Calculated properties

We ran optPBE-vdW on the neutral He$_\text{i}$ defect in ScHfIrCo (F$\bar{4}$3m) (32-atom simulation cell) and found that its mean density of states in a window of roughly ±0.4 eV centred on E$_{F}$ is 0.626 states/eV per atom, its spin polarization P close to the Fermi level is 3.33 %, its total magnetic moment per cell is 6.318 μ_B and its largest atomic spin magnetic moment is 1.027 μ_B. When NbVO$_{5}$ (P$\bar{1}$) is calculated with GW (G0W0 from r²SCAN), the calculated band-gap energy is 3.16 eV. We ran r²SCAN on Ba2SrMnS5O (I4mm) and found that its net magnetic moment μ is 0.14 μB per atom. When ordered NbW$_{0.5}$Mo$_{0.5}$ (Fm$\bar{3}$m) is calculated with HSE (remark: doubtful: it includes the strain energy of another functional's geometry), the enthalpy of formation is -0.09 eV atom⁻¹. We ran MACE-MPA-0 (machine-learned potential) on HgGeO3 (R-3c) and found that its average volume per atom is 11.4 Å^3/atom. We ran HSE on MoPt$_{3}$Pd$_{3}$ (P6$_{3}$/m) (remark: doubtful: it includes the strain energy of another functional's geometry) and found that its enthalpy of formation is -0.23 eV atom⁻¹. We ran r²SCAN+rVV10 on a vanadium atom occupying a Te lattice site (3-fold site) in Ga$_{2}$Te$_{5}$ (I4/m) (1 of 20 replaced) and found that its calculated widest band gap in the vicinity of the Fermi level is 0.356 eV and its calculated highest occupied to lowest unoccupied eigenvalue gap is 0.356 eV. In experiments on Ga2Te5 (I4/m), the smallest direct gap is 1.36 eV (film, optical absorption corrected for scattering). When PbCd$_{2}$HgSe$_{4}$ (I$\bar{4}$2m) is calculated with GGA-PBEsol, the conduction-band effective mass is 1.17 m₀. When a neutral Ca vacancy in CaPt3P (Pm) (30-atom cell) is calculated with HSE, the mean density of states in a window of roughly ±0.4 eV centred on E$_{F}$ is 0.332 states/eV per atom. We ran r²SCAN on Fe$_{3}$Pd$_{5}$ (P4/mmm) and found that its net magnetic moment μ is 1.39 μB per atom. When As substituting for Si (site 2 of 4) in Sn2GeSi2 (P1) (1 in 12) is calculated with LDA (remark: doubtful: it includes the strain energy of another functional's geometry), the substitution energy is 0.30 eV. We ran HISS on the (100) surface of Ag2Ga2SSe3 (C2) (16.3 Å film) and found that its calculated minimum direct energy gap is 2.513 eV. We ran r²SCAN on the neutral N$_\text{i}$ defect in LaScC (Pmmn) (36-atom simulation cell) and found that its maximum atomic displacement in the host lattice is 0.315 angstrom. When CeOsSi$_{3}$ (I4mm) is calculated with rVV10, the mean density of states in a window of roughly ±0.4 eV centred on E$_{F}$ is 1.616 states/eV per atom. We ran r²SCAN+D3(BJ)-ATM on Ba$_{3}$Se$_{2}$Po (10$\bar{1}$0) (P$\bar{3}$m1) (16.4 Å thick film) and found that its surface energy γ is 0.90 J m⁻². We ran optB88-vdW on the (11-20) surface of Ta3Ru4Al (R-3m) (10.9 Å film) and found that its work function Φ is 4.48 eV.